Computed values

With r2SCAN+D3(BJ), we obtain for rhombohedral ZrCaO3 [R-3] a volume of 13.5 Å³ per atom. When ZrCaO3 (Pm-3m) is measured, the volume is 12.99 Å³/atom (diffraction).
With LDA, we obtain for orthorhombic ZrLi2Rb2Te4 [C222] a volume of 32.7 Å³ per atom.
With r2SCAN+rVV10, we obtain for tetragonal Sn3AgBa [I4mm] a volume of 28.5 Å³ per atom.
Calculations on monoclinic Bi2Sb2SSeTe4 [Cm] with r2SCAN+D3(BJ) yield a volume of 31.2 Å³ per atom.
With SevenNet-l3i5 (machine-learned potential), we obtain for Hf2Mn3Fe [R-3m] (+1% uniaxial strain along [0001]) a volume of 14.3 Å³ per atom.
Calculations on ilmenite-type MgSnO3 [R-3] with r²SCAN yield a volume of 11.3 Å³ per atom.
With r²SCAN, we obtain for monoclinic In2ScYN4 [P2/m] (-1.2% biaxial strain in the (001) plane) a volume of 12.6 Å³ per atom.
With MACE-MPA-0 (machine-learned potential), we obtain for monoclinic Al4NPAs2 [Pm] a volume of 18.9 Å³ per atom.